Calculated properties

Crystal; Symmetry; System; Functional; Remark; Result; measured
tausonite (TiSrO3); -; Te_Ti, sublattice concentration 1/7; r2SCAN; -; "computed largest energy gap near the Fermi level 1.492 eV; computed energy separation between the highest filled and lowest empty states 1.030 eV"; TiSrO3 (Pm-3m): band gap = 3.26 eV (an indirect gap, at a low temperature, by optical absorption, on a single crystal)
ZnSiO3; Ibam; Ni_Si, sublattice concentration 1/8; DSH; doubtful; computed largest energy gap near the Fermi level 3.569 eV; -
Ga2S2Se; I41md; -; PBEsol; -; "computed largest energy gap near the Fermi level 2.319 eV; computed energy separation between the highest filled and lowest empty states 2.319 eV"; -
SnNa2Br4; Cmmm; -; r²SCAN0; -; "computed largest energy gap near the Fermi level 4.255 eV; computed energy separation between the highest filled and lowest empty states 4.255 eV"; -
ZnNaAsO4; I-4; Sb_Zn, sublattice concentration 1/5; PBEsol; doubtful; computed largest energy gap near the Fermi level 1.282 eV; -
Mg2GeO4; Fd-3m; Pb substituting for Ge, 1 in 8; r²SCAN50; -; "computed largest energy gap near the Fermi level 8.036 eV; computed energy separation between the highest filled and lowest empty states 8.036 eV"; Mg2GeO4 (spinel, Fd-3m): optical gap = 5.1 eV (film, spectroscopic ellipsometry)
Ti3Si5C8; Cm; P_Si (site 5 of 5), sublattice concentration 1/10; HSE06; -; "computed largest energy gap near the Fermi level 1.718 eV; computed energy separation between the highest filled and lowest empty states 0.000 eV"; -
SnGe9Si2; P-4m2; neutral F_i, 48-atom host supercell; HSE06; -; "computed largest energy gap near the Fermi level 0.450 eV; computed energy separation between the highest filled and lowest empty states 0.000 eV"; -
Pb3Mg2S5; C2/m; Na_Mg, sublattice concentration 1/6; r2SCAN; -; "computed largest energy gap near the Fermi level 0.797 eV; computed energy separation between the highest filled and lowest empty states 0.000 eV"; -
PtSnO4; P2/m; Sb_Sn, sublattice concentration 1/4; HSE06; -; "computed largest energy gap near the Fermi level 0.798 eV; computed energy separation between the highest filled and lowest empty states 0.000 eV"; -
M-NbYO4; -; Cd_Nb, sublattice concentration 1/4; mBEEF; -; "computed largest energy gap near the Fermi level 2.463 eV; computed energy separation between the highest filled and lowest empty states 0.565 eV"; undoped NbYO4 (C2/c): optical gap = 4.3 eV (luminescence excitation spectrum)
SnZr2Hf2S10; P-1; -; HSE06+D3(BJ); -; "computed largest energy gap near the Fermi level 1.534 eV; computed energy separation between the highest filled and lowest empty states 1.534 eV"; -
In3BN4; P63mc; Ga_B, 16.7% Ga-doped; r²SCAN+D4; -; "computed largest energy gap near the Fermi level 0.470 eV; computed energy separation between the highest filled and lowest empty states 0.470 eV"; -
PtPdS4; P21/c; I substituting for S (next to 2 Pd and 1 S), 6.25% I; HSE06; -; "computed largest energy gap near the Fermi level 1.154 eV; computed energy separation between the highest filled and lowest empty states 1.154 eV; cell spin magnetic moment 1 Bohr magnetons; maximum spin magnetic moment on a single atom 0.452 Bohr magnetons"; -
GaTlLi2Se4; I-4; -; RS-DDH; -; "computed largest energy gap near the Fermi level 2.393 eV; computed energy separation between the highest filled and lowest empty states 2.393 eV"; -
Al3InPAs3; P3m1; N_P (next to 3 Al and 1 In), sublattice concentration 1/6; HSE06; -; "computed largest energy gap near the Fermi level 0.764 eV; computed energy separation between the highest filled and lowest empty states 0.764 eV"; -
Cu2HgSiSTe3; Cm; -; HSE06; -; "computed largest energy gap near the Fermi level 0.896 eV; computed energy separation between the highest filled and lowest empty states 0.896 eV"; -
GaIn7AsSb7; Cm; -; HISS; -; "computed largest energy gap near the Fermi level 0.328 eV; computed energy separation between the highest filled and lowest empty states 0.328 eV"; -
Na2PdO3; C2/m; -; MN12-SX; -; "computed largest energy gap near the Fermi level 3.337 eV; computed energy separation between the highest filled and lowest empty states 3.337 eV"; -
AuFrCl3; I4/mmm; Te_Cl (site 1 of 2), sublattice concentration 1/24; M08-HX; doubtful; "computed largest energy gap near the Fermi level 3.496 eV; computed energy separation between the highest filled and lowest empty states 3.496 eV"; -
Bi3SbSeTe5; Cm; -; HSE06+D3(BJ); -; "computed largest energy gap near the Fermi level 0.764 eV; computed energy separation between the highest filled and lowest empty states 0.764 eV"; -
AlSc7N8; P2/m; As_N (site 3 of 4), sublattice concentration 1/16; GW (G₀W₀@r²SCAN); -; "computed largest energy gap near the Fermi level 0.510 eV; computed energy separation between the highest filled and lowest empty states 0.510 eV"; -
Ag2K2GeSe4; Fddd; -; HSE06; -; "computed largest energy gap near the Fermi level 2.084 eV; computed energy separation between the highest filled and lowest empty states 2.084 eV"; Ag2K2GeSe4 (orthorhombic): band gap = 2.0 eV
Al2In4P5Sb; P1; Se_P (site 4 of 5), sublattice concentration 1/10; HSE06; -; "computed largest energy gap near the Fermi level 0.922 eV; computed energy separation between the highest filled and lowest empty states 0.000 eV"; -
scheelite-type BaMoO4; I41/a; Pd substituting for Mo, 1 in 4; WC; doubtful; computed largest energy gap near the Fermi level 1.978 eV; undoped BaMoO4 (scheelite, I41/a): optical gap = 4.3 eV (powder, solid-state synthesis at 900 C, crystallite size 154 nm, UV-Vis absorption)
InAlS3; C2/m; neutral Al-on-In antisite, 30-atom cell; HSE06+D3(BJ); -; "computed largest energy gap near the Fermi level 2.451 eV; computed energy separation between the highest filled and lowest empty states 2.451 eV"; -
AlInZnTe4; I-4; Ge_Al, sublattice concentration 1/5; HSE06; -; "computed largest energy gap near the Fermi level 0.942 eV; computed energy separation between the highest filled and lowest empty states 0.580 eV; cell spin magnetic moment 1 Bohr magnetons; maximum spin magnetic moment on a single atom 0.118 Bohr magnetons"; -
Mg2CdZnSe4; P3m1; Sb substituting for Cd, 1 in 4; r2SCAN; doubtful: the moment doesn't fit the electron count, so bands are partly filled on this k-mesh; "computed largest energy gap near the Fermi level 0.529 eV; computed energy separation between the highest filled and lowest empty states 0.000 eV"; -
Sn2S3; -; P_S (2-fold site) in a sheet, sublattice concentration 1/18; HSE06; -; "computed largest energy gap near the Fermi level 0.811 eV; computed energy separation between the highest filled and lowest empty states 0.000 eV"; -
SnTiBa2O6; Amm2; neutral Cu_i, 30-atom host supercell; Hartree-Fock; doubtful; computed largest energy gap near the Fermi level 10.69 eV; -
double perovskite La2MgGeO6; -; Ta_Mg, sublattice concentration 1/4; r2SCAN; -; "computed largest energy gap near the Fermi level 3.318 eV; computed energy separation between the highest filled and lowest empty states 0.874 eV"; -
NiCa2N2; I4/mmm; O_N, sublattice concentration 1/12; HSE06; -; "computed largest energy gap near the Fermi level 2.043 eV; computed energy separation between the highest filled and lowest empty states 2.043 eV; cell spin magnetic moment 1 Bohr magnetons; maximum spin magnetic moment on a single atom 1.320 Bohr magnetons"; -